According to PET-OMat-S (machine-learned potential), CdNiSi2O6 (space group C2/c) (remark: without LO-TO splitting) has a highest phonon wavenumber at q = 0 (without LO–TO splitting) of 979 cm^-1.

According to DFT (PBEsol), cubic SrSnO3 (space group Pm-3m) (at 3 GPa) has a volume of 13.6 Å³/atom. In the lab, SrSnO3 (Pnma) at ambient pressure shows a volume of 13.13 Å³/atom (diffraction).